rev-vdW-DF2 run on GaB3N3As [Cm], at a pressure of 2 GPa finished: a = 13.61 angstrom, b lattice parameter = 2.843 angstrom, c = 5.088 angstrom, theoretical density = 3.925 g/cm3, average nearest-neighbor distance ⟨dNN⟩ = 1.568 angstrom, shortest bond length from N to its first coordination sphere = 1.423 angstrom
PBE run on Fe5B2Si [I4/mcm], uniaxial [001] strain of +1.5% finished: a = 5.505 angstrom, c = 10.49 angstrom, theoretical density = 6.874 g/cm3, average nearest-neighbor distance ⟨dNN⟩ = 2.108 angstrom, shortest bond length from Fe to its first coordination sphere = 2.151 angstrom, distance from Fe to its farthest first-shell neighbor = 2.622 angstrom [experiment: unstrained Fe5B2Si (Cr5B3 type, I4/mcm): a = 5.54, c = 10.32 Å]
r2SCAN run on AlGaIn4As6 [Cm] finished: a = 18.41 angstrom, b lattice parameter = 4.212 angstrom, c = 8.423 angstrom, theoretical density = 5.254 g/cm3, average nearest-neighbor distance ⟨dNN⟩ = 2.558 angstrom, angle β between the conventional lattice vectors a and c = 103.2 deg
r²SCAN+D3(BJ) run on RuO4 [P-43n], (111) in-plane biaxial strain of -1.2% finished: a = 8.294 angstrom, theoretical density = 3.845 g/cm3, average nearest-neighbor distance ⟨dNN⟩ = 1.688 angstrom, shortest bond length from Ru to its first coordination sphere = 1.688 angstrom, distance from Ru to its farthest first-shell neighbor = 1.688 angstrom, lattice strain perpendicular to the (111) planes = 0.689 % [experiment: unstrained RuO4 (monoclinic, C2/c): density 3.29 g/cm³ (relative density)]
PBEsol run on SnZrSrPbO6 [P4/mmm], at a pressure of 2.5 GPa finished: a = 4.092 angstrom, c = 16.28 angstrom, theoretical density = 7.320 g/cm3, average nearest-neighbor distance ⟨dNN⟩ = 2.200 angstrom, shortest bond length from Zr to its first coordination sphere = 2.047 angstrom, distance from Zr to its farthest first-shell neighbor = 2.074 angstrom
r2SCAN run on Sn2AsPCl2, sheet finished: a = 4.014 angstrom, b lattice parameter = 6.946 angstrom, average nearest-neighbor distance ⟨dNN⟩ = 2.406 angstrom, vertical distance between the top and bottom atoms = 3.528 angstrom
PBE+D3(BJ) run on MoReS4 [P-3m1] finished: a = 3.138 angstrom, c = 23.88 angstrom, theoretical density = 6.693 g/cm3, average nearest-neighbor distance ⟨dNN⟩ = 2.395 angstrom
r2SCAN run on Si7C [C2/m] finished: a = 24.02 angstrom, b lattice parameter = 3.646 angstrom, c = 6.365 angstrom, theoretical density = 2.496 g/cm3, average nearest-neighbor distance ⟨dNN⟩ = 2.140 angstrom, angle β between the conventional lattice vectors a and c = 95.20 deg
r2SCAN run on ordered Si0.375Ge0.625 [Pmm2], (100) in-plane biaxial strain of -0.75% finished: a = 3.960 angstrom, b lattice parameter = 7.833 angstrom, c = 5.525 angstrom, theoretical density = 4.335 g/cm3, average nearest-neighbor distance ⟨dNN⟩ = 2.385 angstrom, shortest bond length from Ge to its first coordination sphere = 2.400 angstrom
PBE+D3(BJ) run on Zn2AsBr [P2] finished: a = 7.045 angstrom, b lattice parameter = 4.109 angstrom, c = 9.392 angstrom, theoretical density = 5.232 g/cm3, average nearest-neighbor distance ⟨dNN⟩ = 2.418 angstrom, angle β between the conventional lattice vectors a and c = 90.22 deg
r2SCAN run on Nb2TaN3 [C2/m], at a pressure of 5 GPa finished: a = 13.64 angstrom, b lattice parameter = 3.079 angstrom, c = 6.194 angstrom, theoretical density = 10.64 g/cm3, average nearest-neighbor distance ⟨dNN⟩ = 2.147 angstrom, shortest bond length from Ta to its first coordination sphere = 2.080 angstrom
PBEsol run on ZrSiC2 [P63mc] finished: a = 3.284 angstrom, c = 11.23 angstrom, theoretical density = 4.540 g/cm3, average nearest-neighbor distance ⟨dNN⟩ = 1.970 angstrom
PBEsol run on ordered Hf0.5Ti0.5O2 [C2/m], (001) in-plane biaxial strain of +1.5% finished: a = 12.84 angstrom, b lattice parameter = 3.921 angstrom, c = 6.692 angstrom, theoretical density = 6.000 g/cm3, average nearest-neighbor distance ⟨dNN⟩ = 1.916 angstrom, shortest bond length from Ti to its first coordination sphere = 1.745 angstrom [experiment: unstrained Hf0.5Ti0.5O2 (Pbcn): density 7.21 g/cm³]
PBE run on MnCoNi2 [Pmmm], -1.5% uniaxial strain along [001] finished: a = 2.506 angstrom, b lattice parameter = 3.586 angstrom, c = 4.962 angstrom, theoretical density = 8.613 g/cm3, average nearest-neighbor distance ⟨dNN⟩ = 2.453 angstrom, shortest bond length from Co to its first coordination sphere = 2.481 angstrom
PBE+U run on Ni2Na2O3F2 [C2] finished: a = 11.50 angstrom, b lattice parameter = 8.006 angstrom, c = 5.826 angstrom, angle β between the conventional lattice vectors a and c = 91.50 deg
LDA run on Ga2Pd2Sm [I4/mmm], (110) in-plane biaxial strain of +1% finished: a = 4.060 angstrom, c = 10.93 angstrom, theoretical density = 9.271 g/cm3, average nearest-neighbor distance ⟨dNN⟩ = 2.615 angstrom, shortest bond length from Pd to its first coordination sphere = 2.488 angstrom, distance from Pd to its farthest first-shell neighbor = 2.488 angstrom [experiment: unstrained Ga2Pd2Sm (I4/mmm): a = 4.217, c = 10.414 Å (298 K, diffraction)]